With DFT (PBE), we obtain for orthorhombic SbNbO$_4$ (space group Pmn2$_1$) a mass density of 3.972 g/cc, a mean nearest-neighbour (NN) spacing of 1.920 Å, a lattice parameter a of 3.969 Å, a cell length b of 6.377 Å, a c-axis length of 9.208 Å and a ⟨d⟩ from the Sb site to its 5 NNs of 2.263 Å. When SbNbO4 (stibiocolumbite, Pna21) is measured, the density is 5.68 g/cm³ (calculated from unit cell, X-ray).
Calculations on MnFeCoPt (space group Pmm2) with vdW-DF2 (remark: doubtful: it includes the strain energy of another functional's geometry) yield a formation energy from the elements of 0.02 eV atom⁻¹.
Calculations on a sheet of MoS2 with DFT (PBEsol) yield an E$_{vac}$ − E$_{CBM}$ of 4.12 eV.
With PW91, we obtain for MgCdZn2Te4 (space group Cm) a calculated minimum direct band gap of 1.219 eV.
Calculations on rutile NiF$_2$ (space group P4$_2$/mnm) ((001) plane strained biaxially by +1.6%) with r2SCAN+rVV10 yield a net magnetic moment μ of 0.00 Bohr magnetons per atom.
Calculations on Sn2GeSi5 (space group Cm) (-2% uniaxial strain along [100]) with DFT (PBEsol) yield a lattice parameter a of 14.73 Å, a cell length b of 4.056 Å, a c-axis length of 6.969 Å, a mass density of 4.003 g/cc, a mean nearest-neighbour (NN) spacing of 2.425 Å and a shortest bond length from Si to its first coordination sphere of 2.356 Å.
With DFT (PBEsol), we obtain for monoclinic HfTi$_3$Si$_4$ (hafnium titanium silicide) (space group Pm) (+2% biaxial strain in (001), no Poisson relaxation) a mean nearest-neighbour (NN) spacing of 2.530 Å, a shortest bond length from Ti to its first coordination sphere of 2.578 Å and a distance from Ti to its farthest first-shell neighbor of 2.832 Å.
With rev-vdW-DF2, we obtain for LaTa3O9 (space group C2/m) a calculated minimum direct band gap of 2.474 eV.
Calculations on tetragonal intermetallic CoRuAl$_2$ (space group P4/mmm) (uniaxial strain ∥ [001]: -1.5%) with DFT (r2SCAN) yield an electronic density of states near the Fermi level (within about 0.2 eV) of 0.493 states/eV per atom and an average v$_F$ of 4.381 10⁵ m/s.
With HSE06@PBE, we obtain for tetragonal HfZrO$_4$ (hafnium zirconium oxide) (space group P$\bar{4}$m2) ((001) plane strained biaxially by +1.6%) a calculated minimum direct band gap of 6.084 eV.
Calculations on hexagonal Fe$_3$Ge$_2$ (iron germanide) (space group P$\bar{6}$m2) with DFT (r2SCAN) (remark: doubtful) yield a G$_H$ of 53.06 GPa, a Young's modulus E in the Hill approximation of 141.1 GPa, a C11 of 230.0 GPa, a C12 of 124.5 GPa, a C13 of 61.59 GPa and a C33 of 285.1 GPa.
Calculations on CoPtSSe (space group P-6m2) (on the lattice of CoNiSSe) with DFT (PBE) yield an electronic density of states near the Fermi level (within about 0.4 eV) of 0.702 states/eV per atom.
Calculations on trigonal Mg$_2$Cd$_3$Zn$_3$O$_8$ (magnesium cadmium zinc oxide) (space group P3m1) (uniaxial strain ∥ [0001]: -1.2%) with MACE-MPA-0 (machine-learned potential) yield a V/N of 13.9 Å³ per atom.
Calculations on rhombohedral Al$_4$TeSe$_2$S (space group R3m) with PET-OMat-S+D3(BJ) (machine-learned potential) yield a C44 of 8.66 GPa and a Poisson's ratio from the Hill-averaged bulk and shear moduli of 0.237.
With PET-OMat-S (machine-learned potential), we obtain for cubic intermetallic MgAg$_2$In (space group Fm$\bar{3}$m) a G$_H$ of 15.74 GPa, a Young's modulus E in the Hill approximation of 43.89 GPa, a C11 of 72.58 GPa, a C12 of 67.59 GPa, a C44 of 41.28 GPa and a Poisson's ratio from the Hill-averaged bulk and shear moduli of 0.394.
Calculations on Nb3Ir (space group Pm-3n) with DFT (PBE) yield a V/N of 17.2 Å³ per atom. Measurements on it find a volume of 16.89 Å³/atom (diffraction).
Calculations on MgZn2S3 (space group P3m1) (+1% biaxial strain in the (0001) plane) with DFT (LDA) yield a strain component in the direction normal to (0001) of -0.698 %.
With SevenNet-l3i5 (machine-learned potential), we obtain for trigonal Ge$_3$ZrSn$_2$O$_9$ (space group P$\bar{3}$m1) a V/N of 14.1 Å³ per atom.
With DFT (PBEsol), we obtain for tetragonal InSc$_2$AlN$_4$ (indium scandium aluminum nitride) (space group P$\bar{4}$m2) ((001) plane strained biaxially by +1.5%) a V/N of 13.6 Å³ per atom.
Calculations on ZrNi4Pd (space group F-43m) with SevenNet-l3i5 (machine-learned potential) yield a G$_H$ of 68.67 GPa, a Young's modulus E in the Hill approximation of 183.4 GPa, a C11 of 264.1 GPa, a C12 of 146.5 GPa, a C44 of 76.20 GPa and a Poisson's ratio from the Hill-averaged bulk and shear moduli of 0.335.
Calculations on tetragonal GaAl$_2$PAs$_2$ (space group I$\bar{4}$m2) with DFT (LDA) yield a formation energy from the elements of -0.46 eV atom⁻¹.
With DFT (r2SCAN), we obtain for hexagonal W$_2$CGe (space group P6$_3$/mmc) a formation energy from the elements of 0.19 eV atom⁻¹.
With PBE+U, we obtain for tetragonal Ba$_2$FeNbO$_6$ (barium iron niobium oxide) (space group P4/mmm) (ordered P4/mmm structure with 67% unlike-atom pairs) a net magnetic moment μ of 0.50 Bohr magnetons per atom.
With hybrid DFT (HSE06), we obtain for a 2D sheet of Sb$_2$Se$_3$ an IP of 5.72 eV.
Calculations on tetragonal intermetallic CoNi$_2$Al$_3$ (space group P4/mmm) with MEAM (force field) (remark: doubtful: it relaxed to a cell whose proportions differ from the given one's by over 8%) yield a V/N of 11.9 Å³ per atom.
With SevenNet-l3i5 (machine-learned potential), we obtain for orthorhombic intermetallic Ni$_2$GaBi (space group Pmn2$_1$) (uniaxial strain ∥ [001]: +0.75%) a V/N of 16.1 Å³ per atom.
Calculations on hexagonal YSeH (space group P$\bar{6}$m2) with DFT (PBE) yield a m$_h$* (harmonic average over directions) of 0.215 m_0.
With DFT (PBEsol), we obtain for monoclinic intermetallic Ag$_5$PdSn$_2$ (space group Pm) a V/N of 17.6 Å³ per atom.
With rev-vdW-DF2, we obtain for trigonal Ti$_4$STe$_7$ (space group P3m1) (cell parameters taken from Mo$_4$STe$_7$) an electronic density of states near the Fermi level (within about 0.4 eV) of 0.852 states/eV per atom.
Calculations on monoclinic HgZn$_7$SeTe$_7$ (space group Pm) (uniaxial strain ∥ [001]: -1%) with DFT (r2SCAN) yield a distance from Te to its farthest first-shell neighbor of 2.779 Å and a mean lateral strain ε$_{lat}$ of 0.231 %.
Calculations on Ti3Nb3Al2C4 (space group P3m1) (+1% biaxial strain in the (0001) plane) with DFT (PBEsol) yield a V/N of 12.9 Å³ per atom.
Calculations on hexagonal WPI (space group P$\bar{6}$m2) with rev-vdW-DF2 yield a V/N of 20.4 Å³ per atom.